Computed values

LiVRhTl in F-43m / DFT-PBEsol / C44: 49.50 GPa / ν_VRH: 0.379 / polycrystalline longitudinal elastic wave velocity vl: 4.329 km s⁻¹ / vt (polycrystal): 1.914 km s⁻¹ / Debye temperature (elastic): 261.2 K
UIr2 in Fd-3m / DFT-PBEsol / C44: 125.2 GPa / maximum spin magnetic moment on a single atom: 1.097 μ_B / ν_VRH: 0.320 / polycrystalline longitudinal elastic wave velocity vl: 4.455 km s⁻¹ / vt (polycrystal): 2.295 km s⁻¹ / Debye temperature (elastic): 296.9 K; vs experimental value: Debye temperature = 227 K (polycrystal, calorimetric, T^3 term of the specific heat)
Al2Zr in I41/amd / PET-OMat-S (machine-learned potential) / C44: 80.38 GPa / ν_VRH: 0.209 / polycrystalline longitudinal elastic wave velocity vl: 6.686 km s⁻¹ / vt (polycrystal): 4.056 km s⁻¹ / Debye temperature (elastic): 507.9 K
Al3In3As2Sb4 in P3m1, same cell size and shape as Ga3Al3As2Sb4 / PET-OMAD-S (machine-learned potential) / C44: 18.68 GPa / ν_VRH: 0.368 / polycrystalline longitudinal elastic wave velocity vl: 4.423 km s⁻¹ / vt (polycrystal): 2.022 km s⁻¹ / Debye temperature (elastic): 226.5 K
ZrCu2BeS4 in I-42m / SevenNet-0 (machine-learned potential) / C44: 20.80 GPa / ν_VRH: 0.411 / polycrystalline longitudinal elastic wave velocity vl: 5.004 km s⁻¹ / vt (polycrystal): 1.948 km s⁻¹ / Debye temperature (elastic): 248.8 K
Cd2Pb2S3Se in R3m / MACE-MPA-0+D3(BJ) (machine-learned potential) / C44: 32.87 GPa / ν_VRH: 0.331 / polycrystalline longitudinal elastic wave velocity vl: 3.692 km s⁻¹ / vt (polycrystal): 1.854 km s⁻¹ / Debye temperature (elastic): 216.4 K
AlV2 in I4/mmm / PET-OMat-S (machine-learned potential) / C44: 91.59 GPa / ν_VRH: 0.292 / polycrystalline longitudinal elastic wave velocity vl: 7.015 km s⁻¹ / vt (polycrystal): 3.800 km s⁻¹ / Debye temperature (elastic): 520.2 K
GaB4AsSb4 in R3m / PET-OMAD-S (machine-learned potential) / C44: 53.85 GPa / ν_VRH: 0.234 / calculated Vickers hardness (empirical relation): 9.043 GPa / polycrystalline longitudinal elastic wave velocity vl: 5.369 km s⁻¹ / vt (polycrystal): 3.164 km s⁻¹ / Debye temperature (elastic): 393.0 K
Mg2SiSe4 in Fd-3m / DFT (r2SCAN) / C44: 43.29 GPa / ν_VRH: 0.275 / polycrystalline longitudinal elastic wave velocity vl: 5.213 km s⁻¹ / vt (polycrystal): 2.906 km s⁻¹ / Debye temperature (elastic): 343.3 K
LaY3Ag2 in P4/mmm / SevenNet-l3i5 (machine-learned potential) / C44: 17.45 GPa / ν_VRH: 0.342 / polycrystalline longitudinal elastic wave velocity vl: 3.351 km s⁻¹ / vt (polycrystal): 1.642 km s⁻¹ / Debye temperature (elastic): 180.6 K
Mn8Ir in I4/mmm / DFT (r2SCAN) (remark: not the ground state; doubtful) / C44: 202.5 GPa / ν_VRH: 0.290 / polycrystalline longitudinal elastic wave velocity vl: 6.994 km s⁻¹ / vt (polycrystal): 3.801 km s⁻¹ / Debye temperature (elastic): 569.3 K
HfZrTaO6 in I4mm / MACE-MPA-0 (machine-learned potential) / C44: 40.68 GPa / ν_VRH: 0.351 / polycrystalline longitudinal elastic wave velocity vl: 6.427 km s⁻¹ / vt (polycrystal): 3.082 km s⁻¹ / Debye temperature (elastic): 465.3 K
GaAuZr in P-6m2 / PET-MAD-S 1.6 (machine-learned potential) / C44: 78.80 GPa / ν_VRH: 0.296 / polycrystalline longitudinal elastic wave velocity vl: 4.545 km s⁻¹ / vt (polycrystal): 2.447 km s⁻¹ / Debye temperature (elastic): 307.0 K
Ti2WP2 in P4/mbm / PET-MAD-S 1.6 (machine-learned potential) / C44: 92.54 GPa / ν_VRH: 0.293 / polycrystalline longitudinal elastic wave velocity vl: 5.840 km s⁻¹ / vt (polycrystal): 3.163 km s⁻¹ / Debye temperature (elastic): 436.1 K
Sn3In2Pd3 in R-3m / MACE-MPA-0 (machine-learned potential) / C44: 31.88 GPa / ν_VRH: 0.383 / polycrystalline longitudinal elastic wave velocity vl: 3.238 km s⁻¹ / vt (polycrystal): 1.411 km s⁻¹ / Debye temperature (elastic): 171.6 K
Ga2Pt4FeMn in P4/mmm / MACE-MPA-0 (machine-learned potential) / C44: 70.50 GPa / ν_VRH: 0.360 / polycrystalline longitudinal elastic wave velocity vl: 4.234 km s⁻¹ / vt (polycrystal): 1.982 km s⁻¹ / Debye temperature (elastic): 270.7 K
Pt6Hf2C in Fm-3m, same cell size and shape as Hf2Rh6C / DFT-PBEsol (remark: doubtful) / C44: -186.3 GPa
AlAg8 in I4/mmm / PET-OMAD-S (machine-learned potential) / C44: 50.60 GPa / ν_VRH: 0.348 / polycrystalline longitudinal elastic wave velocity vl: 4.065 km s⁻¹ / vt (polycrystal): 1.960 km s⁻¹ / Debye temperature (elastic): 258.0 K
Au9CrSc2 in P4/mmm / PET-OMat-S (machine-learned potential) / C44: 15.65 GPa / ν_VRH: 0.440 / polycrystalline longitudinal elastic wave velocity vl: 3.159 km s⁻¹ / vt (polycrystal): 1.034 km s⁻¹ / Debye temperature (elastic): 133.2 K
V2Mo3HfN6 in P3m1 / MACE-MPA-0 (machine-learned potential) / C44: 146.6 GPa / ν_VRH: 0.303 / polycrystalline longitudinal elastic wave velocity vl: 7.707 km s⁻¹ / vt (polycrystal): 4.093 km s⁻¹ / Debye temperature (elastic): 631.1 K
ReNi7 in P-6m2 / PET-OMat-S (machine-learned potential) / C44: 67.22 GPa / ν_VRH: 0.328 / polycrystalline longitudinal elastic wave velocity vl: 5.624 km s⁻¹ / vt (polycrystal): 2.843 km s⁻¹ / Debye temperature (elastic): 423.5 K
SnSiFe6Ge4 in P6/mmm / MACE-MPA-0 (machine-learned potential) / C44: 59.29 GPa / ν_VRH: 0.255 / polycrystalline longitudinal elastic wave velocity vl: 5.560 km s⁻¹ / vt (polycrystal): 3.187 km s⁻¹ / Debye temperature (elastic): 430.4 K
Ni3Rh5 in I-4m2 / MACE-MPA-0 (machine-learned potential) / C44: 133.1 GPa / ν_VRH: 0.303 / polycrystalline longitudinal elastic wave velocity vl: 5.919 km s⁻¹ / vt (polycrystal): 3.144 km s⁻¹ / Debye temperature (elastic): 442.9 K
Heusler Ni2MgSb / DFT (r2SCAN) / C44: 75.77 GPa / ν_VRH: 0.337 / polycrystalline longitudinal elastic wave velocity vl: 5.000 km s⁻¹ / vt (polycrystal): 2.477 km s⁻¹ / Debye temperature (elastic): 341.4 K
In2GaBP4 in I-42m, on the lattice of In2GaBAs4 / PET-OMAD-S (machine-learned potential) / C44: 46.12 GPa / ν_VRH: 0.188 / polycrystalline longitudinal elastic wave velocity vl: 4.898 km s⁻¹ / vt (polycrystal): 3.035 km s⁻¹ / Debye temperature (elastic): 352.3 K
InBiTeSe in R3m / SevenNet-0 (machine-learned potential) (remark: doubtful: it relaxed to a cell whose proportions differ from the given one's by over 8%) / C44: 15.51 GPa / ν_VRH: 0.331 / polycrystalline longitudinal elastic wave velocity vl: 2.511 km s⁻¹ / vt (polycrystal): 1.262 km s⁻¹ / Debye temperature (elastic): 131.2 K
SnBa5 in P4/mmm, same cell size and shape as Ba5Ga / DFT (r2SCAN) / C44: 6.34 GPa / ν_VRH: 0.324 / polycrystalline longitudinal elastic wave velocity vl: 2.116 km s⁻¹ / vt (polycrystal): 1.079 km s⁻¹ / Debye temperature (elastic): 94.97 K
Sn4SSe2Te in P4/mmm / SG4 / C44: 13.34 GPa / ν_VRH: 0.284 / polycrystalline longitudinal elastic wave velocity vl: 3.869 km s⁻¹ / vt (polycrystal): 2.126 km s⁻¹ / Debye temperature (elastic): 236.3 K
CuV in Pm-3m, same cell size and shape as VRu / DFT (r2SCAN) / C44: 77.97 GPa / ν_VRH: 0.393
GaMnNbC in P-6m2 / PET-OMat-S (machine-learned potential) / C44: 114.6 GPa / ν_VRH: 0.236 / polycrystalline longitudinal elastic wave velocity vl: 6.114 km s⁻¹ / vt (polycrystal): 3.595 km s⁻¹ / Debye temperature (elastic): 505.0 K
Cd7Se5Te2 in R3m / Stillinger-Weber (force field) / C44: 24.87 GPa / ν_VRH: 0.272 / polycrystalline longitudinal elastic wave velocity vl: 3.813 km s⁻¹ / vt (polycrystal): 2.134 km s⁻¹ / Debye temperature (elastic): 229.1 K
CoPt7 in Fm-3m / DFT-PBEsol / C44: 109.7 GPa / maximum spin magnetic moment on a single atom: 2.110 μ_B / ν_VRH: 0.351 / polycrystalline longitudinal elastic wave velocity vl: 4.440 km s⁻¹ / vt (polycrystal): 2.125 km s⁻¹ / Debye temperature (elastic): 291.0 K